Computed values

DFT-PBEsol gives In2Li3 (R-3m) a c33 of 82.21 GPa, a c44 of 20.31 GPa, a Poisson's ratio (Voigt–Reuss–Hill average) of 0.215, a longitudinal sound velocity vl (polycrystalline) of 3.834 km s⁻¹, a speed of sound (shear waves, polycrystal) of 2.309 km s⁻¹ and an elastic Debye temperature θD of 288.0 K.

revPBE gives rock-salt LiF (+0.5% (111) biaxial strain) (remark: doubtful) a reciprocal of the direction-averaged inverse hole effective mass of 2.376 m_e.

PET-OMAD-S (machine-learned potential) predicts that gray tin (Sn) (+2.25% biaxial strain in (110), no Poisson relaxation) has a strain energy Es of 9.637 meV atom⁻¹ and an average in-plane stress (σxx + σyy)/2 (tensile > 0) of 1.818 GPa.

DFT-PBE predicts that AlBN2 (P3m1) (uniaxial ε_[1-100] = -2.25%, ε⊥ = 0) has a me* of 0.50 m_e.

MACE-MPA-0 (machine-learned potential) predicts that B2 ZnY (Pm-3m) (remark: without LO-TO splitting) has a maximum zone-center phonon frequency (no LO-TO splitting) of 131 cm⁻¹.

DFT-r2SCAN gives WZrN (P4/nmm) a formation energy from the elements of -0.23 eV/atom.

PET-OMAD-S (machine-learned potential) gives vacancy-ordered double perovskite SnCs2Cl6 (at 6 gigapascals) a cell volume per atom of 24.2 Å³ per atom. In the lab, SnCs2Cl6 (Fm-3m) at ambient pressure shows a volume of 30.78 Å³/atom (diffraction).

DFT-r2SCAN predicts that Pd (Fm-3m) has a density of states within about 0.2 eV of the Fermi energy of 2.063 states/eV per atom, an average vF of 2.884 10⁵ m/s, an isotropically averaged Drude plasma energy of 7.278 eV and a direction-averaged resistivity scaling figure of merit (ρ0λ) of 4.495 10⁻¹⁶ Ω m². As measured, it has a plasma energy of 6.5 eV (crystalline, Drude fit).

DFT-PBE predicts that hcp Re (at 6 gigapascals) has a density of states within about 0.2 eV of the Fermi energy of 0.856 states/eV per atom and an average vF of 5.470 10⁵ m/s.

B3PW91 predicts that alpha-GeTe (R3m) (+1.2% (0001) biaxial strain) has a calculated direct gap Eg,dir of 1.370 eV.

PET-OMAD-S (machine-learned potential) predicts that MoP (P-6m2) (-1% uniaxial strain along [11-20]) (remark: without LO-TO splitting) has a maximum zone-center phonon frequency (no LO-TO splitting) of 402 cm⁻¹. In experiments on unstrained MoP (P-6m2), the highest zone-centre phonon is 409 cm⁻¹ (single crystal, Raman at room temperature).

PBEsol+SOC gives AlBAs2 (P-4m2) (+2% (001) biaxial strain) a me* of 0.54 m_e.